DFT results

* HfMoSi (Pnma): PBEsol volume 16.2 Å³/atom
* HgMg2ZnS2Te2 (P1): MACE-MPA-0+D3(BJ) (machine-learned potential) volume 27.1 Å³/atom
* TiIrO4 (Cmmm): MACE-MPA-0 (machine-learned potential) volume 11.1 Å³/atom
* Cd2ZnSe2Te (P1): PBEsol volume 28.0 Å³/atom
* MnFePdSi (F-43m): PBEsol volume 12.3 Å³/atom
* WTeCr2O12 (P4): PBEsol volume 12.1 Å³/atom
* α-potassium borohydride (F-43m): MACE-MPA-0 (machine-learned potential) volume 12.7 Å³/atom; vs experiment: KBH4 (P42/nmc): volume = 12.01 Å³/atom (diffraction)
* Ge2Bi2Te5 (Cm): PBEsol volume 31.2 Å³/atom
* BaSrTiNbO6 (Pmmm): SevenNet-0 (machine-learned potential) volume 13.4 Å³/atom
* Bi2Sb4Te9 (C2/m): PET-OMAD-S+D3(BJ) (machine-learned potential) volume 30.3 Å³/atom
* Cu2Sb (P4/nmm): PET-OMat-S (machine-learned potential) volume 16.5 Å³/atom; vs experiment: volume = 16.28 Å³/atom (diffraction)
* CoNiO3 (R3c): SevenNet-l3i5 (machine-learned potential) volume 9.2 Å³/atom
* Cu2HgZn (Pmmm): PBEsol volume 14.0 Å³/atom
* BiSb3S2Te4 (Cm): PET-OMAD-S (machine-learned potential) volume 29.5 Å³/atom
* Cs2Y2Hg2Se5S (Amm2): r2SCAN volume 31.3 Å³/atom
* HfPtBi (I4mm): PBE volume 22.8 Å³/atom
* BeSiP2 (R3m): vdW-DF-cx volume 16.9 Å³/atom
* PbSi5GeC5 (Cm): r2SCAN volume 13.0 Å³/atom
* GaAlO3 (R3c): PBE volume 9.4 Å³/atom
* IrPt (C2/m): MACE-MPA-0 (machine-learned potential) volume 14.9 Å³/atom
* Zr3GeSi2N8 (Pm): PBE volume 14.0 Å³/atom
* Sc4O3SeS2 (C2): r2SCAN volume 16.3 Å³/atom
* YSc2N3 (I4/mmm): PET-OMAD-S+D3(BJ) (machine-learned potential) volume 12.0 Å³/atom
* AlGa3N4 (P-43m): PBEsol+D3(BJ)-ATM volume 11.0 Å³/atom